{"formula": "KGdSe2", "sg": "R-3m", "xc": "r²SCAN", "hole mass (harmonic mean over directions) [m_e]": 0.423, "largest spin moment on one atom [μB]": 6.772}
{"formula": "ordered Cu5Al0.5In0.5", "sg": "P-62m, hexagonal", "case": "(2,2) superlattice", "xc": "r²SCAN", "energy of formation [eV/atom]": -0.05}
{"formula": "Sb2S2Te", "case": "2D slab, 2L, parallel, top-layer S over bottom-layer Te", "xc": "HSE06+D3", "calculated band gap [eV]": 1.42}
{"formula": "GaTeSiAs", "case": "2D slab, bilayer, 0° twist, Te atop Te", "xc": "HSE06+D3", "lattice constant a [Å]": 3.850, "mean distance to the nearest neighbour [Å]": 2.453, "height between the outermost atoms [Å]": 13.10, "spacing of the two layers' centres [Å]": 8.346}
{"formula": "TiCo2Pt", "sg": "P4/mmm, tetragonal", "xc": "HSE", "remark": "doubtful: it includes the strain energy of another functional's geometry", "energy of formation [eV/atom]": -0.58}
{"formula": "BaAg2As2", "sg": "I4/mmm, tetragonal", "xc": "SCAN", "remark": "doubtful: it includes the strain energy of another functional's geometry", "energy of formation [eV/atom]": -0.57}
{"formula": "ordered ZrNbAl0.5Ga0.5", "sg": "P4mm, tetragonal", "case": "(1,1) superlattice", "xc": "SCAN", "density of states within about 0.4 eV of the Fermi level [states/eV per atom]": 0.817}
{"formula": "Ti4CdAu", "sg": "P4/mmm, tetragonal", "case": "(1,1) superlattice", "xc": "GGA-PBEsol", "calculated band gap [eV]": 0.00}
{"formula": "MgZrCo2Ni2", "sg": "P-4m2", "case": "2 + 2 superlattice", "xc": "r²SCAN", "density of states within about 0.4 eV of the Fermi level [states/eV per atom]": 0.716, "spin polarisation near the Fermi level [%]": -26.87, "largest spin moment on one atom [μB]": 1.595}
{"formula": "Na2GeO3", "sg": "Cmc21, orthorhombic", "xc": "r²SCAN", "remark": "doubtful", "hole mass (harmonic mean over directions) [m_e]": 3.421}
{"formula": "PdPtIn3Ga", "sg": "Cmme, orthorhombic", "case": "(1,1) superlattice", "xc": "GGA-PBEsol", "volume [Å³/atom]": 20.5}
{"formula": "HfZrCuAgSn4", "sg": "Pm, monoclinic", "case": "(2,2) superlattice", "xc": "PET-OMat-S (machine-learned potential)", "energy of formation [eV/atom]": -0.24}
{"formula": "AlGaS2Te", "sg": "Pmm2, orthorhombic", "case": "(2,2) superlattice", "xc": "HSE", "calculated band gap [eV]": 3.20}
{"formula": "ordered Mg0.5Zn0.5Se", "sg": "P-421m, tetragonal", "case": "(2,2) superlattice", "xc": "HSE", "mean electron mass [m_e]": 0.19}
{"formula": "ordered RuPSe0.5S0.5", "sg": "Pc, monoclinic", "case": "(2,2) superlattice", "xc": "r²SCAN", "energy of formation [eV/atom]": -0.60}
{"formula": "NbCo2Ga", "sg": "Fm-3m", "xc": "GGA-PBEsol", "calculated band gap [eV]": 0.00}
{"formula": "Au", "sg": "P6/mmm, hexagonal", "xc": "rSCAN", "density of states within about 0.4 eV of the Fermi level [states/eV per atom]": 0.259}
{"formula": "IrSnPb", "sg": "P4/mmm, tetragonal", "case": "(2,2) superlattice", "xc": "r²SCAN", "volume [Å³/atom]": 23.0}
{"formula": "V4MoWMnFe", "sg": "Pm, monoclinic", "case": "(2,2) superlattice", "xc": "r²SCAN", "remark": "doubtful: the cells may be in different spin or electronic states, so their differences needn't come from the stated change", "volume [Å³/atom]": 13.6}
{"formula": "Zr4CN2", "sg": "I-4m2, tetragonal", "xc": "GGA-PBEsol", "density of states within about 0.4 eV of the Fermi level [states/eV per atom]": 0.516}
{"formula": "chalcopyrite ZnSnAs2", "sg": "I-42d, tetragonal", "xc": "HSE12", "calculated band gap [eV]": 0.96, "measured": "band gap = 0.75 eV"}
{"formula": "TaNi4Zn", "sg": "F-43m, cubic", "xc": "DFT-LDA", "density of states within about 0.4 eV of the Fermi level [states/eV per atom]": 0.759, "shear modulus (Hill average) [GPa]": 101.7, "Young's modulus (Hill average) [GPa]": 267.8, "elastic constant C11 [GPa]": 343.5, "elastic constant C12 [GPa]": 192.0, "elastic constant C44 [GPa]": 123.9}
{"formula": "chalcopyrite CuTlSe2", "xc": "HSEsol", "calculated band gap [eV]": 0.00}
{"formula": "Ba2HgSn", "sg": "P4/mmm", "xc": "PET-MAD-S 1.6 (machine-learned potential)", "volume [Å³/atom]": 37.0}
{"formula": "ordered Zr0.5Ti0.5Se0.5Te1.5", "sg": "Pm, monoclinic", "xc": "PBEsol+DMFT", "largest lasting moment of a d shell in the paramagnet [μB]": 0.117, "largest instantaneous moment of a d shell [μB]": 1.509, "mass enhancement of the quasiparticles": 1.096}
{"formula": "Y3PtZn2", "sg": "P4/mmm", "xc": "r²SCAN", "energy of formation [eV/atom]": -0.73}
{"formula": "PbCu2O3", "sg": "Pmmn, orthorhombic", "xc": "TM", "remark": "doubtful: it includes the strain energy of another functional's geometry", "energy of formation [eV/atom]": -0.69}
{"formula": "ordered Sr0.5Ca0.5AuZn", "sg": "Pmc21, orthorhombic", "case": "(1,1) superlattice", "xc": "r²SCAN+SOC", "calculated band gap [eV]": 0.00}
{"formula": "SrO4", "sg": "P2/m, monoclinic", "xc": "SevenNet-0 (machine-learned potential)", "remark": "doubtful: it relaxed to a cell whose proportions differ from the given one's by over 8%", "energy of formation [eV/atom]": -1.11}
{"formula": "ordered SnBiTe1.5Se1.5", "sg": "Pm, monoclinic", "case": "(1,1) superlattice", "xc": "rev-vdW-DF2", "volume [Å³/atom]": 30.4}
{"formula": "Ta4CoNi", "sg": "Cmme, orthorhombic", "case": "(1,1) superlattice", "xc": "r²SCAN", "density [g/cm³]": 15.11, "mean distance to the nearest neighbour [Å]": 2.550, "lattice constant a [Å]": 4.905, "lattice constant b [Å]": 8.701, "lattice constant c [Å]": 8.668, "mean distance from Ni to its 10 nearest neighbours [Å]": 2.593}
{"formula": "CrHfN2", "sg": "I41/amd", "xc": "DFT-LDA", "calculated band gap [eV]": 0.00}